TaYSbO (space group No. 129); DFT (PBEsol); density: 8.883 g/cm³; mean distance to the nearest neighbour: 2.533 Å; lattice constant a: 3.962 Å; lattice constant c: 9.709 Å; mean distance from the Y site to its 4 nearest neighbours: 2.247 Å
Ba2N2Cl (space group No. 15); r2SCAN meta-GGA; density: 4.745 g/cm³; mean distance to the nearest neighbour: 2.186 Å; lattice constant a: 15.57 Å; lattice constant b: 4.333 Å; lattice constant c: 7.162 Å; β of the conventional cell: 101.6 °
AuRb2Cs2I2Br (space group No. 65); r2SCAN meta-GGA; density: 3.975 g/cm³; mean distance to the nearest neighbour: 3.667 Å; lattice constant a: 10.38 Å; lattice constant b: 15.01 Å; lattice constant c: 5.184 Å; mean distance from Br to its 6 nearest neighbours: 3.680 Å
ZnMgCdSSe2 (space group No. 9); HSE06 hybrid DFT; density: 4.361 g/cm³; mean distance to the nearest neighbour: 2.443 Å; lattice constant a: 7.160 Å; lattice constant b: 12.36 Å; lattice constant c: 7.151 Å; β of the conventional cell: 109.3 °
La2KCsO4 (space group No. 187); r2SCAN meta-GGA; density: 5.362 g/cm³; mean distance to the nearest neighbour: 2.601 Å; lattice constant a: 3.736 Å; lattice constant c: 13.16 Å; mean distance from the K site to its 6 nearest neighbours: 2.896 Å
silicon hexaboride (space group No. 221); DFT (PBEsol); density: 2.219 g/cm³; mean distance to the nearest neighbour: 1.843 Å; lattice constant a: 4.113 Å; mean distance from the Si site to its 24 nearest neighbours: 3.022 Å [measured: a = 4.13 Å (diffraction); SiB6 (phase not stated): density = 2.43 g/cm³]
CuSbSn (space group No. 216); r2SCAN meta-GGA; density: 7.298 g/cm³; mean distance to the nearest neighbour: 2.822 Å; lattice constant a: 6.516 Å; mean distance from the Sb site to its 4 nearest neighbours: 2.822 Å
Al2NiCo (space group No. 123); r2SCAN meta-GGA; density: 6.189 g/cm³; mean distance to the nearest neighbour: 2.458 Å; lattice constant a: 2.822 Å; lattice constant c: 5.782 Å; mean distance from the Al site to its 12 nearest neighbours: 2.583 Å
HfTaSi (space group No. 69); r2SCAN meta-GGA; density: 12.58 g/cm³; mean distance to the nearest neighbour: 2.655 Å; lattice constant a: 5.131 Å; lattice constant b: 8.788 Å; lattice constant c: 9.079 Å; mean distance from the Hf site to its 15 nearest neighbours: 3.081 Å
TaSrN2 (space group No. 166); r2SCAN meta-GGA; density: 9.347 g/cm³; mean distance to the nearest neighbour: 2.282 Å; lattice constant a: 3.221 Å; lattice constant c: 17.59 Å; mean distance from the Sr site to its 6 nearest neighbours: 2.583 Å
In2LaKI6 (space group No. 146); r2SCAN meta-GGA; density: 3.975 g/cm³; mean distance to the nearest neighbour: 3.269 Å; lattice constant a: 8.715 Å; lattice constant c: 22.27 Å; mean distance from the In site to its 6 nearest neighbours: 3.498 Å
Sc2SeTe (space group No. 166); r2SCAN meta-GGA; density: 5.387 g/cm³; mean distance to the nearest neighbour: 2.769 Å; lattice constant a: 4.001 Å; lattice constant c: 19.78 Å; mean distance from the Te site to its 6 nearest neighbours: 2.999 Å
InAuSe4 (space group No. 12); DFT (PBEsol); density: 7.577 g/cm³; mean distance to the nearest neighbour: 2.541 Å; lattice constant a: 11.91 Å; lattice constant b: 3.923 Å; lattice constant c: 6.881 Å; β of the conventional cell: 121.2 °
Ti3Rh3Ni2B (space group P-62m); r2SCAN meta-GGA; density: 8.479 g/cm³; mean distance to the nearest neighbour: 2.360 Å; lattice constant a: 6.723 Å; lattice constant c: 2.905 Å; mean distance from Ti to its 13 nearest neighbours: 2.711 Å
Cu2Ni (space group No. 139); r2SCAN meta-GGA; density: 9.319 g/cm³; mean distance to the nearest neighbour: 2.482 Å; lattice constant a: 2.501 Å; lattice constant c: 10.58 Å; mean distance from the Ni site to its 14 nearest neighbours: 2.638 Å
Ga2AlLa3Mg3Si3 (space group No. 5); r2SCAN meta-GGA; density: 4.328 g/cm³; mean distance to the nearest neighbour: 2.775 Å; lattice constant a: 9.072 Å; lattice constant b: 11.12 Å; lattice constant c: 5.840 Å; β of the conventional cell: 105.3 °